DFT results

With HSE06+D3, we obtain for LiScP2S6 in P-31c a calculated least direct gap of 3.10 eV, a density of 2.59 g/cm³ and an energy above competing phases of -29 meV/atom.

Calculations on Pb4LaAgSe6 in I41/amd with r2SCAN+rVV10 yield a calculated least direct gap of 1.04 eV.

Calculations on triclinic RbTlEr4Ta2W4O24 in P-1 with PBE0 (remark: 4f levels left out) yield a calculated least direct gap of 6.37 eV.

As measured, MgSiN2 (Pna21) has a smallest direct gap of 6.35 eV (film, optical transmittance). With HSE06, we obtain for orthorhombic MgSiN2 in Pna21 a calculated least direct gap of 6.01 eV.

With HSE06, we obtain for cubic Cs4VSe4 in P-43n a calculated least direct gap of 1.94 eV and a calculated band gap with spin-orbit coupling of 1.90 eV.

Calculations on hexagonal Cs3AgZnGaSb3 in P-6 with HSE06+D3 yield a calculated least direct gap of 1.20 eV, a density of 5.31 g/cm³ and an energy above competing phases of 13 meV/atom.

With HSE06, we obtain for rhombohedral MnZnAl2Sb2Te2 in R3m a calculated least direct gap of 1.87 eV.

Calculations on Be9Sb2SiTe8 in Pmm2 with HSE06 yield a calculated least direct gap of 1.48 eV.

Calculations on orthorhombic ordered Sc0.5Al0.5N in Pna21 with r2SCAN yield a calculated least direct gap of 3.47 eV.

Calculations on hexagonal InC3Te in P-6m2 with HSE06 yield a calculated least direct gap of 0.11 eV.

Calculations on rhombohedral Ba4Mg2B3C9O15N9 in R3 with HSE06 yield a calculated least direct gap of 5.83 eV, a calculated band gap with spin-orbit coupling of 5.83 eV, a density of 3.76 g/cm³ and an energy above competing phases of 29 meV/atom.

Calculations on BaSrZn4P4 in P-3m1 with r2SCANh yield a calculated least direct gap of 1.55 eV, a density of 4.76 g/cm³ and an energy above competing phases of 21 meV/atom.